DFT results

- Rb2CsAt3 [#164], +1% (0001) biaxial strain: HSE06 calculated minimum vertical band gap 3.894 eV
- GaIn2N3 [#164], -2% (0001) biaxial strain: HSE06@PBE calculated minimum vertical band gap 1.756 eV
- platinum dioxide [#186], +2% (0001) biaxial strain, out-of-plane dimension fixed: GW (G₀W₀@r2SCAN) calculated minimum vertical band gap 3.220 eV
- ordered Sn0.1Ge0.9 [#8]: HSE12s calculated minimum vertical band gap 0.482 eV [experimental value: Sn0.1Ge0.9 (alloy, Fd-3m): smallest direct gap 0.53 eV (film, 59 nm, 82 K, photovoltage spectroscopy)]
- BClBrI [#11]: HSE06+D3 calculated minimum vertical band gap 4.707 eV
- Li3PSe3S [#8]: GW (G₀W₀@HSE06) calculated minimum vertical band gap 4.053 eV
- Ga4MgP4S [#160]: HSE06 calculated minimum vertical band gap 2.127 eV, orientationally averaged effective hole mass (harmonic average) 0.304 mₑ
- CdBaSe2O6 [#148], same cell size and shape as BaSrSe2O6: r²SCAN calculated minimum vertical band gap 4.168 eV
- Cu2MgGeSe4 [#121], -3% strain applied along the [001] axis: HSE06 calculated minimum vertical band gap 1.341 eV, E_strain 2.707 meV per atom, uniaxial stress (+ tensile, − compressive) -1.168 GPa
- Pb3CdSe2STe [#8], same cell size and shape as CdHg3Se2STe: HSE12 calculated minimum vertical band gap 1.704 eV
- PtSeSO8 [Cm]: HSE06+D3(BJ) calculated minimum vertical band gap 3.698 eV
- Na3AuSe2 [R-3c]: PBEsol calculated minimum vertical band gap 2.495 eV
- AlInSc2N4 [#65]: mTASK calculated minimum vertical band gap 1.985 eV
- alpha-gallium oxide, -3.6% (10-10) biaxial strain: r2SCAN+D3(BJ)-ATM calculated minimum vertical band gap 4.000 eV [experimental value: unstrained Ga2O3 (corundum, R-3c): smallest direct gap 5.32 eV]
- AlGa2ScN4 [#65], +1% (010) biaxial strain: HSE06 calculated minimum vertical band gap 1.712 eV, E_strain 2.142 meV per atom, average in-plane normal stress (+ tensile, − compressive) 3.565 GPa
- MgZnSe2 [R-3m], +2% biaxial strain in the (0001) plane: r2SCANh calculated minimum vertical band gap 1.605 eV
- Ga7P2As2Sb3 [#160]: PBE0 calculated minimum vertical band gap 0.763 eV
- Zn3Mg2S4Te [#160]: HSE06 calculated minimum vertical band gap 1.142 eV
- Rb2H2Te [C2/c]: r²SCAN calculated minimum vertical band gap 3.642 eV
- Al4In2P3As3 [#156]: r2SCAN+D3(BJ) calculated minimum vertical band gap 2.021 eV
- LiZn2GaS4 [I-42m], at 10 GPa: HSE06 calculated minimum vertical band gap 4.211 eV
- InAlN2 [P3m1], +0.5% uniaxial strain along [0001]: HSE06@PBE calculated minimum vertical band gap 2.008 eV [experimental value: Al0.5In0.5N (alloy, wurtzite, P63mc): optical gap 2.56 eV (film, sputtered on sapphire, degenerate n-type 10^20-10^21 cm-3, Burstein-Moss shifted)]
- Cd2MgS3 [#156], -3% (0001) biaxial strain: r²SCAN calculated minimum vertical band gap 1.871 eV
- SrZnCdF6 [P312], +2% biaxial strain in the (0001) plane: LDA calculated minimum vertical band gap 4.115 eV
- NaK2RbBr4 [#10]: GW (G₀W₀@r2SCAN) calculated minimum vertical band gap 7.040 eV
- Na2Cs2OAt2 [#139]: PBEsol calculated minimum vertical band gap 1.226 eV
- GaGeP [#156]: HSE06 calculated minimum vertical band gap 1.505 eV, orientationally averaged effective hole mass (harmonic average) 0.161 mₑ, VRH shear modulus G 56.24 GPa, Hill Young's modulus EH 137.0 GPa, second-order elastic constant C11 163.2 GPa, second-order elastic constant C12 43.82 GPa
- AgBS2 [#15], -2% (001) biaxial strain: r2SCAN+D3(BJ) (remark: doubtful: it relaxed to a cell whose proportions differ from the given one's by over 8%) calculated minimum vertical band gap 2.030 eV
- ZnTe [P6422]: GW (G₀W₀@r2SCAN) calculated minimum vertical band gap 1.478 eV [experimental value: ZnTe (F-43m): band gap 2.39 eV (2 K)]
- CdAlSbS [R3m]: LDA (remark: doubtful: the gap is so narrow that the bands may be crossed or inverted) calculated minimum vertical band gap 0.145 eV
- GaAl2P3 [P3m1], at 4 GPa: HSE06 calculated minimum vertical band gap 3.264 eV
- Cs2RbTlCl4 [I4/mmm], +2% uniaxial strain along [001]: LDA calculated minimum vertical band gap 3.660 eV